Computed values

CsIF$_{6}$ (cesium hexafluoroiodate(V)) (space group R$\bar{3}$) by PBEsol+D3(BJ) (remark: doubtful: it includes the strain energy of another functional's geometry) -> formation energy -2.11 eV atom⁻¹
InTaO$_{4}$ (indium orthotantalate) (space group C2/m), [010] axis strained uniaxially by +1.5% by DFT (r2SCAN) (remark: without LO-TO splitting) -> highest-frequency Γ mode without LO–TO splitting 912 cm^-1; vs expt.: unstrained InTaO4 (P2/c): highest zone-centre phonon 829 cm⁻¹ (powder, Raman scattering)
BaPbI (space group R$\bar{3}$m), [11$\bar{2}$0] axis strained uniaxially by +2% by HSE06+D3(BJ) -> computed bandgap energy 0.00 eV
InAlPAs (space group Pmm2) by LAK -> cell volume per atom 25.0 A^3/atom